First-principles data

Crystal & Space group & experiment & Theory & Result \\
\hline
tetragonal SrPd$_2$Ge$_2$ & I4/mmm & - & r2SCAN & calculated density 7.44 g/cm3; energy of cohesion 4.28 eV atom⁻¹; density of states at the Fermi energy 0.533 per eV per atom \\
spodumene (LiAlSi$_2$O$_6$) & - & shear modulus = 72 GPa (spodumene, single crystal, 298 K, isotropic average); LiAlSi2O6 (keatite type, P41212): Young's modulus = 118 GPa (ceramic) & PBE & modulus of rigidity 74 GPa; modulus of elasticity 187 GPa \\
monoclinic Rb$_3$LiBe$_4$As$_4$ & P2$_1$/m & - & r²SCAN+rVV10 & modulus of rigidity 12 GPa; modulus of elasticity 30 GPa \\
tetragonal Li$_2$Te & P4/nmm & Li2Te (Fm-3m): volume = 22.93 Å³/atom (diffraction) & PBE & average volume per atom 21 Å3/atom \\
orthorhombic Ca$_2$GeO$_4$ & Cmce & - & r2SCAN & magnetic moment per atom 0.0 Bohr magnetons per atom \\
rock-salt CsH & Fm-3m & density = 3410 kg/m³, or 3.41 g/cm³ (298 K), cohesive energy = 82 kcal/mol (atomization energy per formula unit) & r2SCAN & calculated density 3.42 g/cm3; E$_{hull}$ (compound itself excluded from the hull) -69 meV per atom; energy of cohesion 1.77 eV atom⁻¹ \\
monoclinic ScAsO$_4$ & P2$_1$/c & - & PBE & bulk modulus B$_0$ 177 GPa \\
orthorhombic LuFe$_6$Ga$_6$ & Immm & - & r2SCAN & average volume per atom 14 Å3/atom \\
B2 LaMg & Pm-3m & - & PBE & modulus of rigidity 21 GPa; modulus of elasticity 53 GPa \\
tetragonal Rb$_2$NiO$_2$ & I4/mmm & - & r²SCAN+rVV10 & calculated density 3.95 g/cm3; E$_{hull}$ (compound itself excluded from the hull) -24 meV per atom; energy of cohesion 3.78 eV atom⁻¹ \\
hexagonal U$_2$RuSi$_3$ & P6/mmm & - & r2SCAN & average volume per atom 19 Å3/atom \\
monoclinic Ca$_3$Bi$_6$Te$_2$Cl$_8$ & C2/m & - & r²SCAN+rVV10 & calculated density 5.31 g/cm3; E$_{hull}$ (compound itself excluded from the hull) 47 meV per atom; energy of cohesion 3.48 eV atom⁻¹ \\
tetragonal ZrGa & I4$_1$/amd & - & r2SCAN & formation enthalpy -0.7 eV atom⁻¹ \\
orthorhombic SrCa$_2$SiH$_2$ & Pnma & - & DD-r²SCANH with spin-orbit coupling & E$_g$^dir − E$_g$ (DD-r2SCANH) 0.00 eV \\
TlLuF4 & Cmcm & - & HSE06 & average volume per atom 20 Å3/atom \\
RbFeBr3 & I4/mcm & - & r2SCAN & magnetic moment per atom 0.0 Bohr magnetons per atom \\